Computed values

Experiment gives CaCl2 (Pnnm) a formation enthalpy of -795 kJ/mol (hydrophilite, 298 K). Within B3LYP, orthorhombic CaCl2 (space group Pnnm) is found to have an enthalpy of formation of -2.69 eV atom⁻¹.

Within RPBE, CoNb2O6 (space group Pbcn, No. 60) (remark: of the electrons alone, at long wavelengths) is found to have a refractive index (RI) of 2.62 and an optical birefringence of 0.218.

In the lab, FeSi (P213) shows a shear modulus of 116.5 GPa (ultrasonic interferometry with synchrotron X-rays), a Young's modulus of 310 GPa, a C11 of 346.3 GPa (single crystal, 6.5 K, ultrasonic pulse-echo) and a C12 of 113 GPa (single crystal, 300 K). naquite (FeSi) was studied in PBEsol, where its shear modulus (isotropic average) equals 153 GPa, its effective isotropic Young modulus Y equals 379 GPa, its ν (polycrystalline) equals 0.236, its elastic tensor component C11 equals 422 GPa, its elastic tensor component C12 equals 148 GPa and its elastic tensor component C13 equals 148 GPa.

When NbAu2 (P6/mmm) is measured, the volume is 16.89 Å³/atom (diffraction). NbAu2 (space group P6/mmm) was studied in OFR2, where its volume equals 16.9 Å³ per atom.

In the lab, Al2O3 (R-3c) shows a static permittivity of 10 (corundum, microwave ceramic). corundum (Al2O3) was studied in PBE0, where its static ε_r equals 10.0.

In experiments on MgAl2O4 (Fd-3m), the C44 is 156.22 GPa (spinel, single crystal, 298 K, adiabatic, synthetic crystal, Brillouin scattering). Within HSE06, normal spinel MgAl2O4 is found to have an elastic tensor component C33 of 284 GPa, an elastic tensor component C44 of 154 GPa and an elastic tensor component C66 of 154 GPa.

As measured, CaMgSiO4 (Pnma) has a = 11.11, b = 6.389, c = 4.828 Å (diffraction, on the paper's own axes). Within revPBE, CaMgSiO4 olivine is found to have an a-axis lattice constant of 11.330 Å, a unit cell dimension b of 6.481 Å and a cell parameter along the c axis of 4.903 Å.

In the lab, MnAl2O4 (Fd-3m) shows an ordered moment of 3.91 μB (cubic, for Mn, 4.2 K). Within revTPSS, MnAl2O4 spinel (space group Fd-3m) is found to have a site-resolved spin magnetic moment of Mn of 3.87 Bohr magnetons.

Within r2SCANh, Na2CdSnS4 (space group C2) is found to have a volume of 26.6 Å³ per atom.

When Pd2MnSn (Fm-3m) is measured, a = 6.38 Å (L21, 298 K). Within r²SCAN, Pd2MnSn (space group Fm-3m, No. 225) is found to have an a-axis lattice constant of 6.395 Å.

CaZn2 (space group Imma, No. 74) was studied in revPBE, where its bulk modulus K equals 40 GPa.

When SrHfO3 (Pnma) is measured, a = 4.069 Å (perovskite, pseudocubic one-formula cell, on the paper's own axes). orthorhombic perovskite SrHfO3 (space group Pnma, No. 62) was studied in PBE, where its a-axis lattice constant equals 5.847 Å, its unit cell dimension b equals 8.223 Å and its cell parameter along the c axis equals 5.805 Å.

In experiments on Fe3C (Pnma), the formation enthalpy is 21 kJ/mol (298 K). Within MACE-MPA-0 (a learned potential that was trained on PBE), at its own relaxed structure and not DFT's, cementite (Fe3C) is found to have an enthalpy of formation of 0.06 eV atom⁻¹.

Within r²SCAN, La3Ni (space group Pnma, No. 62) is found to have a volume of 30.6 Å³ per atom.

When FeSO4·H2O (C2/c) is measured, the bulk modulus is 45.2 GPa (high-pressure XRD). Within PBEsol, szomolnokite (FeSO4·H2O) (space group C2/c, No. 15) is found to have a bulk modulus K of 52 GPa.

cubic perovskite TlMnCl3 (space group Pm-3m, No. 221) was studied in BLYP, where its elastic tensor component C33 equals 46.1 GPa, its elastic tensor component C44 equals 14.6 GPa and its elastic tensor component C66 equals 14.6 GPa.

L21 Pd2HfAl was studied in r2SCAN+D4, where its volume equals 16.2 Å³ per atom.

Experimentally, Ta2C (P-3m1) has a = 3.091 Å (α, hexagonal). Within HSE06, alpha-Ta2C (space group P-3m1, No. 164) is found to have an a-axis lattice constant of 3.106 Å and a cell parameter along the c axis of 4.931 Å.

As measured, Na2Ti3O7 (P21/m) has a volume of 12.16 Å³/atom (diffraction). Na2Ti3O7 (space group P2_1/m, No. 11) was studied in BLYP, where its volume equals 12.8 Å³ per atom.

In the lab, Cs (Im-3m) shows a C11 of 2.47 GPa (bcc), a C12 of 2.06 GPa (cubic, single crystal, 78 K) and a C44 of 1.48 GPa (bcc, single crystal, 78 K). Cs (space group Im-3m) was studied in PBE+D3 (remark: from a calculation that gave no moduli), where its elastic tensor component C11 equals 2.5 GPa, its elastic tensor component C12 equals 2.0 GPa, its elastic tensor component C13 equals 2.0 GPa, its elastic tensor component C33 equals 2.5 GPa, its elastic tensor component C44 equals 1.6 GPa and its elastic tensor component C66 equals 1.6 GPa.

When CdSnP2 (I-42d) is measured, the band gap is 1.17 eV (chalcopyrite, 298 K, direct). Within HSE06, chalcopyrite CdSnP2 (space group I-42d) is found to have a calculated minimum direct band gap of 1.17 eV.

In experiments on BaCuTeF (P4/nmm), the band gap is 2.3 eV. BaCuTeF (space group P4/nmm, No. 129) (on the r2SCAN structure) was studied in mBJ, where its calculated band-gap energy equals 1.69 eV.

In the lab, NaV2O4 (C2/c) shows a volume of 11.58 Å³/atom (293 K, diffraction). Within r²SCAN, NaV2O4 (space group C2/c) is found to have a volume of 11.7 Å³ per atom.

In experiments on ZrS2 (P-3m1), a = 3.667, c = 5.817 Å (hexagonal, single crystal). Within PBE, 1T-ZrS2 is found to have an a-axis lattice constant of 3.685 Å and a cell parameter along the c axis of 6.758 Å.

Ce3Pd3Bi4 (space group I-43d, No. 220) was studied in vdW-DF2, where its volume equals 28.9 Å³ per atom.

Experimentally, SrF2 (Fm-3m) has a highest zone-centre phonon of 383 cm⁻¹ (fluorite, 300 K). Within SCAN, cubic SrF2 (space group Fm-3m, No. 225) (remark: without LO-TO splitting) is found to have a top zone-centre optical mode of 300 1/cm.

Within PBE0, Sr2(VO)3(SeO3)5 (space group Pnma, No. 62) is found to have a calculated minimum direct band gap of 4.86 eV.

In the lab, Zn2P2S6 (C2/m) shows a = 5.958, b = 10.325, c = 6.765 Å (monoclinic layered, single crystal, single-crystal XRD, on the paper's own axes). Within r²SCAN, Zn2P2S6 (space group C2/m) is found to have an a-axis lattice constant of 5.973 Å, a unit cell dimension b of 10.345 Å and an angle between the a and c axes of 106.32 deg.

Within HSE06, spinel CuV2S4 is found to have an enthalpy of formation of -1.05 eV atom⁻¹.

As measured, GeO2 (P3121) has a volume of 13.53 Å³/atom (diffraction). quartz-type GeO2 was studied in BLYP, where its volume equals 15.0 Å³ per atom.

In the lab, HgTe (F-43m) shows a volume of 33.85 Å³/atom (diffraction). coloradoite (HgTe) was studied in HSE06, where its volume equals 35.4 Å³ per atom.

Within r2SCAN+rVV10, BaMn2Sb2 (space group I4/mmm, No. 139) is found to have an atomisation energy per atom of 3.69 eV atom⁻¹.